- CeHfN2, (110)-oriented film, roughly 7 Å in thickness, a {100} face of the cubic parent, outermost cerium substituted with lutetium: DFT-PBEsol ⟨dNN⟩ 2.261 Å, thickness excluding van der Waals radii 4.773 Å, distance from a substituent to the closest unsubstituted atom of the slab 2.309 Å
- D022 TiAl3, (100) facet, film thickness 7.6 Å: DFT-PBEsol ⟨dNN⟩ 2.701 Å, distance between the top and bottom atomic planes of the slab 5.822 Å, minimum nearest-neighbour distance 2.685 Å
- TiO2, (001)-oriented film, thickness ≈ 9 Å, S substituted for the outermost O: DFT-r2SCAN ionization potential 7.48 eV
- rhombohedral Li5TlIn in R3m, #160, (11-20) facet, film thickness 11.4 Å: DFT (LDA) (remark: doubtful) DOS near EF (about ±0.2 eV) 0.398 states/eV per atom
- Co in Fm-3m, (111) surface, 10.2 Å film: DFT-PBE total magnetic moment per atom 1.68 μB/atom
- trigonal Hf2SSeTe2 in P3m1, #156: vdW-DF DOS near EF (about ±0.4 eV) 0.173 states/eV per atom
- cubic ordered InAs0.25Sb0.75 in P-43m, #215: PBE+D3(BJ) E_form -0.06 eV atom⁻¹
- tetragonal AlCu in P4/mmm, #123, neutral vacant Cu site (Va(Cu)), supercell size: 32 atoms: DFT-PBEsol DOS near EF (about ±0.4 eV) 0.293 states/eV per atom
- hexagonal Ti5Ga4 in P6_3/mcm, #193, neutral vacant Ga site (Va(Ga)) (8-fold site), supercell size: 36 atoms: DFT-PBEsol (remark: doubtful: the average over energy may be far from the value at the Fermi level itself, and can even change the other way) DOS near EF (about ±0.4 eV) 1.081 states/eV per atom
- monoclinic BiSbTe3 in C2/m, #12, nanosheet, 1 monolayer: vdW-DF2 ionization potential 5.24 eV
- CaMnSi in P4/nmm, (100) surface, 9.8 Å film: DFT (LDA) DOS near EF (about ±0.2 eV) 0.832 states/eV per atom, spin polarization near EF -5.76 %, maximum atom-resolved spin moment 2.241 Bohr magnetons
- Pd4S in P-421c, (100) surface, 5.1 Å film: DFT-r2SCAN DOS near EF (about ±0.2 eV) 0.963 states/eV per atom
- GeSnO4 in P21/c, (001) surface, 7.7 Å film: HSE06@PBE computed VBM–CBM gap 2.80 eV
- trigonal ordered W0.5Mo0.5N in P3m1, #156, (11-20) facet, film thickness 8.7 Å: DFT-PBE DOS near EF (about ±0.2 eV) 0.559 states/eV per atom
- rhombohedral Ag in R-3m, #166, (0001) facet, film thickness 4.9 Å: DFT-r2SCAN (remark: doubtful: the k-mesh, or the interpolation on it, may be too coarse) work function 4.43 eV [experimental value: Ag (Fm-3m): work function = 4.52 eV]
- monoclinic Ga4Te2SeS in Cm, #8, nanosheet, 2-layer stack: HSE06@PBE computed min. direct gap 1.790 eV
- rock-salt ScN in Fm-3m, #225, (001) facet, film thickness 9.0 Å: DFT-PBEsol work function 3.30 eV
- GaSb in I-4m2, (100) surface, 13.6 Å film: DFT (LDA) DOS near EF (about ±0.2 eV) 0.428 states/eV per atom
- cubic BaMg2Tl in Fm-3m, #225: DFT-PBE DOS near EF (about ±0.4 eV) 0.422 states/eV per atom
- TaMoSe4 in Cm: optB88-vdW mean atomic volume 22.1 Å³ per atom
- MgCdZnO3 in P3m1: MACE-MPA-0 (machine-learned potential) elastic modulus C44 23.08 GPa
- monoclinic Ta3NbAs3P in C2, #5: DFT-PBE energy of mixing ΔE_mix (reference states: Nb4As3P and Ta4As3P, both in space group C2) -0.968 meV atom⁻¹
- rhombohedral MnGa2S4 in R3m, #160: PBE+D3(BJ) mean atomic volume 19.9 Å³ per atom [experimental value: MnGa2S4 (C2/c): volume = 20.77 Å³/atom (diffraction)]
- Si3C2Ge in C2221: HSE03 computed min. direct gap 0.789 eV
- epsilon-Au3In, (100) facet, film thickness 9.4 Å: DFT (LDA) ⟨dNN⟩ 2.883 Å, distance between the top and bottom atomic planes of the slab 7.424 Å, minimum nearest-neighbour distance 2.865 Å
- tetragonal Ti2NbN3 in I4/mmm, #139, (110) facet, film thickness 8.6 Å: WC DOS near EF (about ±0.2 eV) 0.475 states/eV per atom
- cubic LaY3Al4O12 in Im-3m, #229: BLYP electron band mass 0.53 m₀
- rhombohedral In2NSb in R3m, #160, (11-20) facet, film thickness 5.8 Å: DFT-PBEsol ⟨dNN⟩ 2.309 Å, distance between the top and bottom atomic planes of the slab 5.066 Å, minimum nearest-neighbour distance 2.092 Å
- trigonal In6Ga4Al2As9N3 in P3m1, #156: DFT-PBEsol mean atomic volume 22.2 Å³ per atom
- rhombohedral ZnHfO3 in R3c, #161: DFT-PBEsol elastic modulus C33 258.9 GPa, elastic modulus C44 80.14 GPa, Voigt-Reuss-Hill Poisson ratio ν_VRH 0.316, polycrystalline P-wave velocity 5.891 km s⁻¹, S-wave velocity of the polycrystalline material 3.056 km s⁻¹, Debye characteristic temperature from elastic data 452.3 K
- orthorhombic Ga2AlPAs2 in Imm2, #44, neutral P-on-As antisite (P(As)), 30-atom cell, chemical potentials of the pure elements: PBEsol+D3 (remark: doubtful: it includes the strain energy of another functional's geometry) defect formation enthalpy ΔHf -0.17 eV
- monoclinic ordered Sn0.1875Si0.125Ge0.6875 in Pm, #6: DFT-HSE06 (remark: doubtful: it includes the strain energy of another functional's geometry) energy of mixing ΔE_mix (reference states: Sn5Ge11 and Si5Ge11, both in space group Pm) 26.77 meV atom⁻¹